* AsBa5In2 in I4/mcm, tetragonal: r2SCAN G-modulus 8.7 GPa, tensile modulus 23.2 GPa, Poisson ratio 0.32, theoretical density 4.99 g/cc, bulk modulus B 21.4 GPa, universal anisotropic index 0.22
* AgMg2GaS4 in I-42m: r2SCAN G-modulus 21.1 GPa, tensile modulus 56.9 GPa, Poisson ratio 0.35, theoretical density 3.33 g/cc, bulk modulus B 63.2 GPa, universal anisotropic index 1.1
* CaMgNi2In4 in Amm2: r2SCAN G-modulus 33.2 GPa, tensile modulus 86.2 GPa, Poisson ratio 0.30, theoretical density 6.60 g/cc, bulk modulus B 71.3 GPa, universal anisotropic index 0.48
* CaIrVO6 in C2/c: r2SCAN G-modulus 49.7 GPa, tensile modulus 130 GPa, Poisson ratio 0.31, theoretical density 5.68 g/cc, bulk modulus B 111 GPa, universal anisotropic index 0.96
* CaCoFeP2 in I-4m2, tetragonal: r2SCAN G-modulus 63.0 GPa, tensile modulus 153 GPa, Poisson ratio 0.22, theoretical density 4.86 g/cc, bulk modulus B 68.3 GPa, universal anisotropic index 2.6
* Cs2CuS4V in Fddd, orthorhombic: r²SCAN+rVV10 G-modulus 7.9 GPa, tensile modulus 21.3 GPa, Poisson ratio 0.35, theoretical density 3.69 g/cc, bulk modulus B 21.5 GPa, universal anisotropic index 9.8
* AuCu4Sc5 in P4/mmm, tetragonal: r2SCAN G-modulus 44.6 GPa, tensile modulus 116 GPa, Poisson ratio 0.31, theoretical density 6.43 g/cc, bulk modulus B 99.6 GPa, universal anisotropic index 0.23
* CuPt3Sr2 in R-3m, rhombohedral: r2SCAN G-modulus 47.5 GPa, tensile modulus 125 GPa, Poisson ratio 0.32, theoretical density 11.7 g/cc, bulk modulus B 112 GPa, universal anisotropic index 0.29
* Au7Ba2Mg12 in P-6, hexagonal: r2SCAN G-modulus 17.8 GPa, tensile modulus 48.4 GPa, Poisson ratio 0.36, theoretical density 6.90 g/cc, bulk modulus B 56.0 GPa, universal anisotropic index 0.67
* Ag5Mg6 in Immm, orthorhombic: r2SCAN G-modulus 24.9 GPa, tensile modulus 65.8 GPa, Poisson ratio 0.32, theoretical density 5.38 g/cc, bulk modulus B 61.2 GPa, universal anisotropic index 1.1
* C2GaGeZr4 in P-6m2, hexagonal: r2SCAN G-modulus 95.1 GPa, tensile modulus 234 GPa, Poisson ratio 0.23, theoretical density 6.57 g/cc, bulk modulus B 144 GPa, universal anisotropic index 0.02
* Sc2TaB6 in P6/mmm: r2SCAN G-modulus 245 GPa, tensile modulus 547 GPa, Poisson ratio 0.12, theoretical density 6.49 g/cc, bulk modulus B 236 GPa, universal anisotropic index 0.11
* orthorhombic LaYO3 in Pnma: r2SCAN G-modulus 65.1 GPa, tensile modulus 170 GPa, Poisson ratio 0.30, theoretical density 6.00 g/cc, bulk modulus B 143 GPa, universal anisotropic index 0.11
* Y4Ni2In5 in P2/m: r2SCAN G-modulus 34.2 GPa, tensile modulus 87.9 GPa, Poisson ratio 0.29, theoretical density 6.77 g/cc, bulk modulus B 67.9 GPa, universal anisotropic index 0.37
* CoGe2Mg2 in C2/m, monoclinic: r2SCAN G-modulus 42.0 GPa, tensile modulus 107 GPa, Poisson ratio 0.28, theoretical density 5.02 g/cc, bulk modulus B 79.5 GPa, universal anisotropic index 0.77
* Co2FeTi3 in P4/mmm, tetragonal: r2SCAN G-modulus 88.3 GPa, tensile modulus 221 GPa, Poisson ratio 0.25, theoretical density 6.60 g/cc, bulk modulus B 149 GPa, universal anisotropic index 0.02
* AgInMg5 in P4/mmm, tetragonal: r2SCAN G-modulus 24.0 GPa, tensile modulus 61.1 GPa, Poisson ratio 0.28, theoretical density 3.64 g/cc, bulk modulus B 45.5 GPa, universal anisotropic index 0.32
* F9SbSn3 in Pbcm, orthorhombic: r2SCAN G-modulus 10.3 GPa, tensile modulus 25.7 GPa, Poisson ratio 0.25, theoretical density 4.75 g/cc, bulk modulus B 16.2 GPa, universal anisotropic index 1.2
* Fe8Hf3Sn in R3m, rhombohedral: r2SCAN G-modulus 87.3 GPa, tensile modulus 221 GPa, Poisson ratio 0.26, theoretical density 10.5 g/cc, bulk modulus B 157 GPa, universal anisotropic index 0.17
* L11 AgPt: r2SCAN G-modulus 58.6 GPa, tensile modulus 159 GPa, Poisson ratio 0.35, theoretical density 15.7 g/cc, bulk modulus B 181 GPa, universal anisotropic index 1.7
* BaNb2O4 in Pbcm, orthorhombic: r2SCAN G-modulus 65.7 GPa, tensile modulus 172 GPa, Poisson ratio 0.31, theoretical density 6.42 g/cc, bulk modulus B 153 GPa, universal anisotropic index 3.6
* V2AlC MAX phase in P63/mmc: r2SCAN G-modulus 139 GPa, tensile modulus 333 GPa, Poisson ratio 0.20, theoretical density 4.95 g/cc, bulk modulus B 186 GPa, universal anisotropic index 0.08 [experiment: shear modulus 116 GPa, Young's modulus 277 GPa (polycrystal, ultrasonic speeds of sound), Poisson's ratio 0.2 (211 MAX phase), density 4.81 g/cm³ (polycrystal), bulk modulus 201 GPa (MAX phase)]
* Ga5MgPd in P4/mmm, tetragonal: r2SCAN G-modulus 15.2 GPa, tensile modulus 42.8 GPa, Poisson ratio 0.41, theoretical density 6.48 g/cc, bulk modulus B 77.3 GPa, universal anisotropic index 2.7
* BaCaLa2Se4 in P2/m: r²SCAN+rVV10 G-modulus 32.4 GPa, tensile modulus 82.3 GPa, Poisson ratio 0.27, theoretical density 5.46 g/cc, bulk modulus B 59.4 GPa, universal anisotropic index 1.9